Crystal  Space group  System  lab value  Functional  Remark  Result
TiTaHfCo₆Si₆  Fmm2, #42  P = 5 GPa  -  DFT-PBEsol  -  calculated band gap 0.0 eV
SnFe₃  P6₃/mmc, #194  under uniaxial strain of +1% in the [11̄00] direction  unstrained SnFe3 (P63/mmc): a = 5.463, c = 4.355 Å (powder X-ray diffraction)  DFT-PBEsol  -  cell parameter a 5.387 Å; length of lattice vector c 4.243 Å; ρ_calc 8.975 g/cc; ⟨d_NN⟩ 2.496 Å; distance from tin to the closest atom in its first coordination shell 2.671 Å; longest Sn bond length in the first coordination shell 2.714 Å
Pt2FeNi2Si2  C2/m  spins 120° spiral  -  DFT (LDA)  -  net magnetization 0.0 μ_B/atom
ZrAg₂Cs₂Se₄  C222, #21  C222 ordering, 50% unlike pairs  -  hybrid DFT (HSE06)  -  energy measured from that of the C222 ordering with an unlike-pair fraction of 100% 46.37 meV atom⁻¹
La₃B₂C₂N₂  C2/m, #12  +0.5% (100) biaxial strain  -  DFT-PBEsol  -  V/N 15 Å³ per atom
MnB₂  P6/mmm, #191  -  volume 7.92 Å³/atom (diffraction)  WC  -  V/N 8 Å³ per atom
SnAu₂S₂Se  Cmc2₁, #36  -  -  DFT-PBEsol  without LO-TO splitting  highest phonon wavenumber at q = 0 (without LO–TO splitting) 372 cm⁻¹
Sr3Cd2SnGe  Imm2  -  -  PET-OMat-S (machine-learned potential)  without LO-TO splitting  highest phonon wavenumber at q = 0 (without LO–TO splitting) 158 cm⁻¹
NbTaLu₂O₈  P1̄, #2  -  -  DFT (r2SCAN)  -  conduction-band effective mass 4.66 m0
CuLaO₃  R3̄c, #167  -  volume 11.54 Å³/atom (diffraction)  DFT-PBEsol  -  V/N 11 Å³ per atom
CTe₂  Cmce, #64  P = 4 GPa  -  r2SCAN+D4  -  V/N 26 Å³ per atom
RuZrSi  Pnma, #62  under uniaxial strain of +1.2% in the [001] direction  unstrained RuZrSi (Fe2P type, P-62m): band gap 0 eV (a metal, no gap)  hybrid DFT (HSE06)  -  calculated band gap 0.0 eV
SnSc₆GeS₄  C2/m, #12  uniaxial strain ∥ [010]: +2%, transverse dimensions constant  -  DFT (r2SCAN)  -  ⟨d_NN⟩ 2.657 Å; distance from germanium to the closest atom in its first coordination shell 2.724 Å; longest Ge bond length in the first coordination shell 2.750 Å
BaVF6  R-3m  -  -  DFT (r2SCAN)  doubtful  conduction-band effective mass 7.73 m0
NbTiCrN₃  I4mm, #107  -  -  SevenNet-0 (machine-learned potential)  not the ground state  E_form -1.1 eV/atom
Ti4HfSiN2  P-6m2  -  -  DFT-PBEsol  -  density of states within about 0.2 eV of the Fermi energy 0.644 states/eV per atom
Pt₅S₃Se₆Te  P3m1, #156  +2.25% (0001) biaxial strain  -  r2SCAN+D3(BJ)  -  density of states within about 0.4 eV of the Fermi energy 0.251 states/eV per atom; E_strain 11.36 meV atom⁻¹; average in-plane stress (tensile positive) 3.907 GPa
VOCl₃  Aem2, #39  -  -  rev-vdW-DF2  -  ρ_calc 2.134 g/cc; ⟨d_NN⟩ 1.919 Å; cell parameter a 8.050 Å; unit-cell parameter b 10.71 Å; length of lattice vector c 6.252 Å; average distance from the Cl site to the atoms in its nearest-neighbour shell 2.141 Å
Mn₃As  Pm3̄n, #223  -  -  DFT (r2SCAN)  -  density of states within about 0.2 eV of the Fermi energy 0.835 states/eV per atom; spin polarization near the Fermi level -46.85 %; largest single-site spin moment (m_max) 3.642 Bohr magnetons
U₂KTe₆  Immm, #71  -  -  MACE-MPA-0 (machine-learned potential)  -  lowest ω_opt(Γ) (< 0 if imaginary) 28.12 cm⁻¹
Ta2Nb7  C2/m  -  -  HSE12s  -  V/N 18 Å³ per atom
CrLaCl₂F₄  I4/mmm, #139  ferromagnetic order  -  BLYP  -  net magnetization 0.4 μ_B/atom
AlPtCoTi  P4₂22, #93  -  -  DFT (LDA)  doubtful: it includes the strain energy of another functional's geometry  E_form -0.7 eV/atom
AlCo₇  Fm3̄m, #225  -  -  PET-OMat-S (machine-learned potential)  without LO-TO splitting  highest phonon wavenumber at q = 0 (without LO–TO splitting) 365 cm⁻¹